Simulation summary

## CaLiP in P6₃/mmc
DFT (PBEsol) results
E_form: -1.04 eV atom⁻¹

## ordered CaS₀.₇₅Se₀.₂₅ in P4/mmm, at 0.5 GPa
r2SCAN meta-GGA results
atomic volume: 23.7 Å3/atom

## CdHgZnSe₃ in Cm
DFT (PBEsol) results
E_form: -0.46 eV atom⁻¹

## Ba₂CdSeO₆ in Fm3̄m
r2SCAN meta-GGA results
electron effective mass: 0.21 mₑ

## PbSi₄C in Imm2, -3.6% uniaxial strain along [010]
optB88-vdW results
atomic volume: 19.8 Å3/atom

## CoAlF₅ in Immm
DFT (PBEsol) results
atomic volume: 11.5 Å3/atom

## IrAuSn4 in P4/mmm
r²SCAN+SOC results
theoretical E_g: 0.00 eV

## SrRhAl₄Si₂ in P4/mmm
HSE06 hybrid DFT results
electronic density of states near the Fermi level (within about 0.2 eV): 0.153 states/eV per atom

## Li2SrCaAs2 in P-3m1
DFT (PBEsol) results
remark: without LO-TO splitting
highest-frequency Γ mode without LO–TO splitting: 416 cm⁻¹

## scheelite-type SrMoO4 in I41/a, +4.5% biaxial strain in the (100) plane, other dimensions held
PET-MAD-S 1.6 (machine-learned potential) results
strain-induced change in total energy: 26.57 meV atom⁻¹
mean in-plane stress σ_∥ (positive = tensile): 5.799 GPa

## In₂Al₂AsP₃ in P4̄m2
PET-OMAD-S (machine-learned potential) results
bulk elastic modulus: 70 GPa

## PdAu₂Cu₉ in P3̄m1
r2SCAN meta-GGA results
atomic volume: 12.8 Å3/atom

## Ga₂SSe₂ in I4₁md
N12 results
directional harmonic mean hole mass ⟨1/m_h*⟩⁻¹: 0.446 mₑ

## CaPtGe in Imm2, at 1.5 GPa
HSEsol results
electronic density of states near the Fermi level (within about 0.2 eV): 0.295 states/eV per atom

## Zr₂TiAg in P4/mmm
HSE06 hybrid DFT results
electronic density of states near the Fermi level (within about 0.2 eV): 0.588 states/eV per atom
average Fermi velocity: 2.922 10⁵ m/s
shear modulus (VRH average): 55.50 GPa
VRH-averaged elastic modulus E: 141.6 GPa
C11: 182.6 GPa
C12: 47.08 GPa

## MgAl₂Te₄ in R3̄m
PBEsol+D3 results
remark: without LO-TO splitting
highest-frequency Γ mode without LO–TO splitting: 407 cm⁻¹

## Mg₄InGaP₂N₈ in Pm
r2SCAN meta-GGA results
ε(0): 9.0

## Y₂SeSTe in Imm2
r2SCAN meta-GGA results
atomic volume: 31.3 Å3/atom

## Ba₂Sr₂P₂O in I4/mmm, -1% biaxial strain in the (001) plane
mTASK results
theoretical E_g: 2.04 eV

## ZrMo₃Ge₂ in I4mm, on the lattice of ZrTi3Ge2
r2SCAN meta-GGA results
electronic density of states near the Fermi level (within about 0.2 eV): 0.847 states/eV per atom
free-carrier plasma energy averaged over all directions: 4.339 eV
ab-plane unscreened plasma frequency: 4.282 eV
Drude plasma energy ħω_p along the c axis: 4.452 eV
directionally averaged resistivity–mean free path product: 10.59 10⁻¹⁶ Ω m²
product of resistivity and electron mean free path in the ab plane: 10.61 10⁻¹⁶ Ω m²

## Ag₂ZnSiS₄ in I4̄
MS0 results
remark: doubtful: it includes the strain energy of another functional's geometry
E_form: -0.50 eV atom⁻¹

## HfPt₂S₂Se₄ in Cm
DFT-LDA results
remark: doubtful: it includes the strain energy of another functional's geometry
E_form: -0.74 eV atom⁻¹

## In₂Al₅P₃Bi₄ in R3m
r2SCAN meta-GGA results
density: 5.403 g/cm3
average nearest-neighbor distance: 2.571 Å
lattice parameter a: 4.302 Å
lattice parameter c: 74.42 Å
⟨d⟩ from the Bi site to its 4 NNs: 2.733 Å

## Co2FeSi in Fm-3m, +2.25% biaxial strain in the (001) plane
HSE06 hybrid DFT results
electronic density of states near the Fermi level (within about 0.2 eV): 0.117 states/eV per atom
spin polarization P close to the Fermi level: 100 %
max. atomic spin moment m_s: 3.319 μ_B
strain-induced change in total energy: 12.14 meV atom⁻¹
mean in-plane stress σ_∥ (positive = tensile): 7.226 GPa
expt.: unstrained Co2FeSi (L2_1 full Heusler, Fm-3m): ordered moment = 2.6 μB (for Fe, 300 K, XMCD at L2)

## PdNiGeSi in Pmn2₁
DFT (PBEsol) results
remark: without LO-TO splitting
highest-frequency Γ mode without LO–TO splitting: 420 cm⁻¹

## Tl2CdZnF6 in P4/mmm, at 6 GPa
r2SCAN meta-GGA results
remark: without LO-TO splitting
highest-frequency Γ mode without LO–TO splitting: 571 cm⁻¹

## Hf₂TiAlC₄ in Pmmm
HSE06 hybrid DFT results
theoretical E_g: 0.00 eV

## B₆NP₅ in P3m1
PET-MAD-S 1.6 (machine-learned potential) results
remark: without LO-TO splitting
highest-frequency Γ mode without LO–TO splitting: 1005 cm⁻¹

## Zr₃AlCN in P3̄m1
PET-OMAD-S (machine-learned potential) results
E_form: -1.14 eV atom⁻¹

## RuO2 in P42/mnm, -2.25% biaxial strain in the (001) plane, other dimensions held
DFT (PBEsol) results
electronic density of states near the Fermi level (within about 0.2 eV): 0.536 states/eV per atom
strain-induced change in total energy: 20.23 meV atom⁻¹
mean in-plane stress σ_∥ (positive = tensile): -14.74 GPa

## InGa3As3N in Pm
r2SCAN meta-GGA results
remark: without LO-TO splitting
highest-frequency Γ mode without LO–TO splitting: 562 cm⁻¹

## Zn₂Ge₂P₃Sb in C2, -3.6% uniaxial strain along [010]
HSE06 hybrid DFT results
maximum first-shell bond length around antimony: 2.588 Å
average strain perpendicular to the loading direction: 1.155 %